Computed values

| Formula | Space group | Case | Method | Remark | Result | expt. |
|---|---|---|---|---|---|---|
| HfVSe3Te | P3m1 | - | r2SCAN+rVV10 | - | net magnetic moment μ 0.20 Bohr magnetons per atom | - |
| TiNi | R-3m, rhombohedral | - | PET-OMat-S (machine-learned potential) | doubtful: it relaxed to a cell whose proportions differ from the given one's by over 8% | V/N 13.8 Å3/atom | TiNi (P21/m): volume 13.69 Å³/atom (diffraction) |
| AgAlSe2 | Amm2 | - | DFT-r2SCAN | - | calculated band gap 0.00 eV | AgAlSe2 (I-42d): band gap 2.7 eV (powder, diffuse reflectance) |
| ZrNbC | P-3m1, trigonal | external pressure of 2.5 GPa | r2SCAN-L | - | density of states within about 0.4 eV of the Fermi energy 0.703 states/eV per atom | - |